Calculated properties

Q: What does PBEsol give for the Fe-Ir compound Fe5Ir (Cmmm)?
A: The length of lattice vector a is 4.041 Å, the lattice constant b is 8.639 Å, the lattice parameter c is 4.042 Å, the density is 11.10 g/cc, the mean NN distance is 2.461 Å and the distance from iridium to the closest atom in its first coordination shell is 2.500 Å.

Task: estimate the r2SCAN result for silver phosphide (Ag3P11) (Cm) (-4.5% equibiaxial strain in (001)).
Answer: length of lattice vector a 12.44 Å, lattice constant b 7.233 Å, lattice parameter c 6.757 Å, density 4.062 g/cc, mean NN distance 2.229 Å and distance from silver to the closest atom in its first coordination shell 2.444 Å
As measured, unstrained Ag3P11 (monoclinic, Cm) has a density of 3.88 g/cm³ (X-ray density, X-ray diffraction).

Task: estimate the r2SCAN result for HfPt2 (I4/mmm).
Answer: electronic density of states near the Fermi level (within about 0.2 eV) 0.504 states/eV per atom and Fermi-surface average of vF 4.530 10⁵ m/s

Task: estimate the r2SCAN result for ruthenium silver fluoride (RuAgF6) (R-3) (+2.4% strain along the [0001] axis, no transverse cell relaxation).
Answer: net spin moment 0.38 μB per atom

Task: estimate the SevenNet-0+D3(BJ) (machine-learned potential) result for K2S3 (Cmc21) (+2.4% uniaxial strain along [100]).
Answer: V/N 25.9 Å³ per atom
When unstrained K2S3 (Cmc21) is measured, the volume is 27.08 Å³/atom (diffraction).

Q: What does SevenNet-l3i5 (machine-learned potential) give for the Ir-Ni compound Ir5Ni4 (I4/mmm)?
A: The formation enthalpy is 0.03 eV/atom.

Task: estimate the WC result for monoclinic fergusonite LuNbO4 (remark: doubtful: it includes the strain energy of another functional's geometry).
Answer: formation enthalpy -3.37 eV/atom

Task: estimate the SevenNet-0 (machine-learned potential) result for the Mo-Pd compound Mo3Pd (Pm-3n).
Answer: lowest optical phonon frequency at Γ (imaginary shown as negative) 85.16 1/cm

Q: What does PET-OMat-S (machine-learned potential) give for Hf2TiW3C2 (P3m1) (+1.5% biaxial strain in the (0001) plane)?
A: The E_strain is 7.273 meV atom⁻¹ and the avg. in-plane stress (+ = tension) is 5.047 GPa.

Task: estimate the r2SCAN result for potassium thallium chloride (KTlCl4) (I4_1/a) (+4.5% equibiaxial strain in (100)).
Answer: V/N 32.0 Å³ per atom
In the lab, unstrained KTlCl4 (I41/a) shows a volume of 30.33 Å³/atom (diffraction).

Task: estimate the PBEsol result for O3SiZn (R32) (-1% equibiaxial strain in (0001)).
Answer: out-of-plane strain normal to (0001) 0.569 %

Q: What does r2SCAN give for hafnium ruthenium iron germanide (HfRuFeGe) (F-43m)?
A: The density is 12.01 g/cc, the mean NN distance is 2.636 Å, the length of lattice vector a is 6.088 Å and the mean Hf-site bond distance (CN = 8) is 2.636 Å.

Task: estimate the r2SCAN result for Ga2B3NSb4 (R3m).
Answer: density 5.703 g/cc, mean NN distance 2.276 Å, length of lattice vector a 3.290 Å, lattice parameter c 62.70 Å and first-shell ⟨d⟩ at the Sb site 2.494 Å

Q: What does PET-OMat-S (machine-learned potential) give for the Ta-Au compound TaAu3 (P-6m2)?
A: The V/N is 18.1 Å³ per atom.

Q: What does PET-OMat-S (machine-learned potential) give for the La-Ga compound LaGa2 (P6/mmm) (-1% [1-100] uniaxial strain)?
A: The V/N is 24.0 Å³ per atom.
Experiment gives unstrained LaGa2 (P6/mmm) a volume of 23.72 Å³/atom (293 K, diffraction).

Q: What does MACE-MPA-0 (machine-learned potential) give for the Na-Au-Zn compound NaAu5Zn (I-4m2) (remark: without LO-TO splitting)?
A: The ω_max(Γ) is 176 1/cm.

Q: What does MACE-MPA-0 (machine-learned potential) give for the Mg-Dy-In compound Mg2DyIn3 (Cmmm)?
A: The V/N is 24.1 Å³ per atom.

Q: What does r2SCAN+rVV10 give for molybdenum rhenium sulfide (MoReS4) (P-6m2) (under 1 GPa)?
A: The V/N is 17.7 Å³ per atom.

Q: What does HSE06 give for the Pt-Ni compound PtNi7 (P-6m2) (-2.4% equibiaxial strain in (0001)) (remark: doubtful: the cells may be in different spin or electronic states, so their differences needn't come from the stated change)?
A: The net spin moment is 0.81 μB per atom.

Q: What does PBEsol give for Y2Ni8SiGe (Immm) (+2% biaxial strain in the (001) plane)?
A: The V/N is 13.7 Å³ per atom.

Task: estimate the mTASK result for MnSTe (F-43m) (remark: doubtful: so small a gap may close between the k-points).
Answer: calculated band gap 0.05 eV

Task: estimate the PBEsol result for BiO7SbTe2 (C2/c).
Answer: mh* (harmonic average over directions) 1.410 m₀ and E − E(C2 ordering) 5.134 meV atom⁻¹

Q: What does HSE06 give for TlSbSeTe (R3m)?
A: The conduction-band effective mass is 0.12 m₀.

Q: What does PET-OMAD-S (machine-learned potential) give for calcium zinc silicide (CaZnSi) (P6_3/mmc) (-1.5% equibiaxial strain in (0001))?
A: The E_strain is 4.299 meV atom⁻¹ and the avg. in-plane stress (+ = tension) is -2.207 GPa.

Task: estimate the r2SCAN+rVV10 result for the Pt-Cu-Al compound PtCuAl (Imma).
Answer: electronic density of states near the Fermi level (within about 0.2 eV) 0.366 states/eV per atom

Q: What does mBJ give for Ruddlesden-Popper Ba2SnO4 (I4/mmm)?
A: The calculated smallest direct gap is 4.390 eV.

Q: What does PBEsol give for B2S4Sr (Cccm)?
A: The bulk modulus B is 48 GPa.

Q: What does SevenNet-l3i5 (machine-learned potential) give for titanium vanadium niobium oxide (TiV2NbO8) (P2/m) (under 2.5 GPa)?
A: The V/N is 10.9 Å³ per atom.

Task: estimate the r2SCAN+rVV10 result for ordered AlSe0.75S0.25 (P3m1).
Answer: mh* (harmonic average over directions) 0.535 m₀

Task: estimate the PET-OMat-S (machine-learned potential) result for the Ir-Pd compound Ir3Pd (Pmmn).
Answer: lowest optical phonon frequency at Γ (imaginary shown as negative) 87.11 1/cm

Task: estimate the HSE06 result for the Co-Ni-Li compound CoNi12Li3 (P4/mmm).
Answer: calculated band gap 0.00 eV

Task: estimate the PET-MAD-S 1.6 (machine-learned potential) result for the Hf-Pd-Al compound HfPd6Al (Amm2).
Answer: arithmetic mean of the Voigt and Reuss shear moduli 72.26 GPa, Young's modulus (Voigt–Reuss–Hill average) 188.4 GPa, largest normal-mode wavenumber at the simulation cell's Brillouin-zone center 238.1 1/cm, E − E(P4/mmm ordering) 4.914 meV atom⁻¹, polycrystalline Poisson's ratio ν (Hill average) 0.303 and longitudinal wave velocity of the polycrystalline aggregate 4.713 km s⁻¹